Calculated properties

nickel platinum boride (Ni2PtB) in Pnma was studied in r²SCAN, where its ΔEf equals -0.3 eV per atom. LiBaSb in P63/mmc (temperature: 300) was studied in Boltzmann equation in r2SCAN, where its direction-averaged lattice contribution to the thermal conductivity at 300 K from Boltzmann transport theory at the r2SCAN level equals 3.52 W/m·K, its lattice contribution to the thermal conductivity along the least conducting axis at 300 K, calculated by solving the BTE with the r²SCAN functional equals 3.16 W/m·K, its highest-to-lowest directional ratio of lattice thermal conductivity κl at 300 K obtained by solving the BTE with r2SCAN force constants equals 1.17, its mean ratio of phonon line width to phonon frequency at 300 K (DFT-BTE, r2SCAN) equals 0.83 % and its wave-like tunneling fraction of the lattice thermal conductivity at 300 K from the Boltzmann transport equation with r2SCAN equals 1.21 %. Within r2SCAN+rVV10, Magnéli phase V5O9 in P-1 is found to have a ΔEf of -2.7 eV per atom. Experimentally, it has a formation enthalpy of -3380.4 kJ/mol, or -2.5025 eV/atom (298 K). Within r²SCAN, Ba24MnZr5O36 in P-3 (remark: the magnetic order is undecided) is found to have a site magnetic moment (max.) of 2.59 Bohr magnetons, a magnetisation μ0M of 0.03 T and a FM stabilisation energy against the most favourable competing order of 0.0 meV per magnetic atom. Within r²SCAN, titanium manganese antimonide (Ti4MnSb2) in I4/mcm is found to have a volume of 19 Å^3/atom. Within r²SCAN, yttrium silver nitride (Y3AgN) in Pnma is found to have a volume of 22 Å^3/atom. Within DD-RSH-CAM with spin-orbit coupling, MoTeSe in P-3m1 is found to have a calculated VBM–CBM gap of 0.9 eV. Within r²SCAN, the (110) surface of Mg5In2 in Ibam (remark: on (110), nearest to Mg) is found to have a r²SCAN barrier height Eb for dissociative chemisorption of gaseous H2 of 0.77 eV and an ETS(H2 dissociation, r²SCAN) of 0.77 eV. LaSb3O9 in Cmcm was studied in HSE06, where its calculated direct gap Eg^dir equals 3.60 eV and its calculated energy gap including spin-orbit interaction equals 3.60 eV. strontium lutetium oxide (Sr3Lu4O9) in R32 was studied in r²SCAN, where its calculated density equals 7.50 g cm⁻³, its E_compound − E_competing phases equals 68 meV/atom and its cohesive energy equals 6.50 eV per atom. Within r2SCAN+rVV10, cesium magnesium tin telluride (Cs2MgSnTe4) in I-42m is found to have a total magnetic moment per atom of 0.0 μ_B/atom. SrInI3 in Cmcm was studied in r2SCAN+rVV10, where its total magnetic moment per atom equals 0.0 μ_B/atom. Zn2SeS in P-4m2 was studied in r2SCAN+D4, where its volume equals 21 Å^3/atom. Ba3Ga3Ge2TaO14 in P321 was studied in HSE06, where its calculated VBM–CBM gap equals 5.3 eV. the Sc-In-Bi compound Sc5In2Bi2 in Cmce was studied in r²SCAN, where its G-modulus equals 34 GPa and its modulus of elasticity in tension equals 87 GPa. Within r²SCAN, the (11-23) facet of Sc-Ni-Ir compound Sc2Ni3Ir in R-3m (spin polarization neglected) is found to have a vacuum work function of 4.0 eV. potassium zirconium oxide (K4ZrO4) in P-1 was studied in HSE06, where its calculated direct gap Eg^dir equals 4.56 eV. The (041) facet of zirconium sulfide (Zr3S) in Cmcm was studied in r2SCAN+rVV10, where its vacuum work function equals 3.7 eV. Within r2SCAN+U, the (102) facet of sodium strontium iron fluoride (NaSrFeF6) in P2_12_12_1 is found to have an E_surf of 0.6 J/m². molybdenum iron boride (Mo4FeB3) in I4/mcm was studied in r²SCAN, where its bulk modulus equals 297 GPa. The (20-1) facet of indium selenide (In2Se5) in C2/m was studied in r2SCAN+rVV10, where its E_surf equals 0.2 J/m². The (10-2) facet of La-Rh-Pt compound La6Rh3Pt in P2_1/m was studied in RPBE, where its RPBE-calculated adsorption energy E_ads for CO equals -1.315 eV. Within r²SCAN, dilute-limit Nb incorporation in scandium zirconium nitride (ScZr3N) in Pm-3m is found to have an E_sol(Nb) of -0.14 eV, a solution energy of Nb at the solubility limit of -0.14 eV and a change in supercell volume due to one Nb atom of -4.2 Å^3. The (001) facet of La-Zn-Bi compound La2ZnBi4 in P-4m2 was studied in r2SCAN+rVV10, where its E_surf equals 0.9 J/m². The (001) facet of potassium tantalum oxide (K4Ta3O10) in I4/mmm was studied in r²SCAN, where its E_surf equals 0.2 J/m². Within r²SCAN, calcium nickel germanide (Ca3Ni4Ge4) in Immm is found to have a ΔEf of -0.5 eV per atom. Within r2SCAN+rVV10, OsCd3In8Sn4As16 in I-4m2 is found to have a volume of 28 Å^3/atom. gamma-Mg2GeO4 was studied in r²SCAN, where its G-modulus equals 109 GPa and its modulus of elasticity in tension equals 271 GPa. In experiments on it, the shear modulus is 110 GPa (spinel, single crystal, 298 K). the Nb-V compound Nb3V in Cmcm was studied in r²SCAN, where its calculated VBM–CBM gap equals 0.0 eV. The (201) facet of titanium rhenium boride (Ti2ReB2) in P4/mbm was studied in r²SCAN (remark: on (201), O next to Re and Ti, H to Ti), where its energy barrier for H2O dissociation from the molecularly adsorbed state (r²SCAN) equals 0.15 eV and its ETS(H2O dissociation, r²SCAN) equals -0.761 eV. strontium niobium oxide (Sr7Nb6O21) in R-3 was studied in PBEsol, where its ΔEf equals -3.0 eV per atom. Within HSE06, indium sulfide (In6S7) in P2_1/m is found to have a calculated VBM–CBM gap of 0.7 eV. Experimentally, it has a band gap of 0.93 eV (optical band-edge spectroscopy).